Calculated properties

formula & symmetry & case & functional & result & measured \\
\hline
Ti5Ir4Al & P4/mmm & - & AM05+SOC & electronic density of states near the Fermi level (within about 0.2 eV) 1.107 states/eV per atom & - \\
LiMgPtPb & F-43m & - & LDA+SOC & electronic density of states near the Fermi level (within about 0.2 eV) 0.273 states/eV per atom & - \\
Mg2LaSmCu4 & P-6m2 & uniaxially strained by -0.5% along [0001] & PBEsol+SOC & electronic density of states near the Fermi level (within about 0.2 eV) 1.548 states/eV per atom; maximum spin magnetic moment on a single atom 5.372 μB; maximum absolute m_orb over all atomic sites 2.035 μB & - \\
V4CrRu & P4/mmm & - & PBEsol & electronic density of states near the Fermi level (within about 0.2 eV) 0.593 states/eV per atom & - \\
Co3Sn2S2 & R-3m & -1.5% equibiaxial strain in (10-10) & vdW-DF2 & electronic density of states near the Fermi level (within about 0.2 eV) 0.443 states/eV per atom; spin polarization near E_F 48.03 %; maximum spin magnetic moment on a single atom 0.363 μB & unstrained Co3Sn2S2 (rhombohedral shandite, R-3m): ordered moment = 0.3 μB (for Co, earlier transport measurements as cited) \\
Ga5N2PAs2 & Imm2 & - & PBEsol & electronic density of states near the Fermi level (within about 0.2 eV) 0.025 states/eV per atom & - \\
MgCd2SnO4 & Imm2 & at 10 GPa & BEEF-vdW & electronic density of states near the Fermi level (within about 0.2 eV) 0.089 states/eV per atom & - \\
trigonal barium silicide & P-3m1 & uniaxially strained by -0.8% along [11-20] & HSE06 & electronic density of states near the Fermi level (within about 0.2 eV) 0.207 states/eV per atom; avg. Fermi velocity v_F 6.724 10⁵ m/s & - \\
MoWSb3 & Cm & - & r²SCAN & electronic density of states near the Fermi level (within about 0.2 eV) 0.385 states/eV per atom & - \\
Ba2TiTaO6 & Fm-3m & at 4.5 GPa & PBEsol & electronic density of states near the Fermi level (within about 0.2 eV) 0.199 states/eV per atom & - \\
TaVSSe3 & P3m1 & - & r2SCAN+rVV10 & electronic density of states near the Fermi level (within about 0.2 eV) 0.548 states/eV per atom; spin polarization near E_F 46.73 %; maximum spin magnetic moment on a single atom 1.385 μB & - \\
Pd2Se & P6_3/mmc & - & r2SCAN+rVV10 & electronic density of states near the Fermi level (within about 0.2 eV) 0.550 states/eV per atom & - \\
Zr3Cr2C2N3 & I4mm & - & revTPSS & electronic density of states near the Fermi level (within about 0.2 eV) 0.306 states/eV per atom; spin polarization near E_F 40.23 %; maximum spin magnetic moment on a single atom 2.867 μB & - \\
Sc5As4Se & Immm & - & PBEsol & electronic density of states near the Fermi level (within about 0.2 eV) 0.202 states/eV per atom & - \\
YAgAl & C2/m & - & N12 & electronic density of states near the Fermi level (within about 0.2 eV) 0.612 states/eV per atom; energy per atom referenced to the Imm2 structure 20.26 meV per atom & - \\
MnPtCu2 & P4/mmm & at 7.5 GPa & PBEsol & electronic density of states near the Fermi level (within about 0.2 eV) 0.371 states/eV per atom; avg. Fermi velocity v_F 4.815 10⁵ m/s; spin polarization near E_F -24.70 %; maximum spin magnetic moment on a single atom 3.741 μB; orbital magnetic moment μ_L of the most magnetic species 0.011 μB & - \\
PbHgSe2 & Amm2 & - & LDA & electronic density of states near the Fermi level (within about 0.2 eV) 0.365 states/eV per atom; avg. Fermi velocity v_F 3.902 10⁵ m/s & - \\
MgCd8 & I4/mmm & - & PBEsol & electronic density of states near the Fermi level (within about 0.2 eV) 0.355 states/eV per atom & - \\
TaWMo4RhIr & Pmm2 & - & WC & electronic density of states near the Fermi level (within about 0.2 eV) 1.148 states/eV per atom & - \\
FeCd2Al3Ga3 & P-62m & - & MS-B86bl & electronic density of states near the Fermi level (within about 0.2 eV) 0.517 states/eV per atom; spin polarization near E_F -30.53 %; maximum spin magnetic moment on a single atom 1.182 μB & - \\
AgCu5P & P4/mmm & - & LAK & electronic density of states near the Fermi level (within about 0.2 eV) 0.305 states/eV per atom & - \\
Ti5Ru3 & P4/mmm & - & SCAN & electronic density of states near the Fermi level (within about 0.2 eV) 0.722 states/eV per atom & - \\
1T-silicon ditelluride & P-3m1 & uniaxial strain ∥ [11-20]: +3%, transverse dimensions constant & rVV10 & electronic density of states near the Fermi level (within about 0.2 eV) 0.548 states/eV per atom; avg. Fermi velocity v_F 4.439 10⁵ m/s; total energy per atom referenced to zero strain 5.477 meV per atom; uniaxial tensile stress (negative in compression) 1.899 GPa & - \\
LuMnAl & Imma & - & PBEsol & electronic density of states near the Fermi level (within about 0.2 eV) 0.939 states/eV per atom; maximum spin magnetic moment on a single atom 2.310 μB & - \\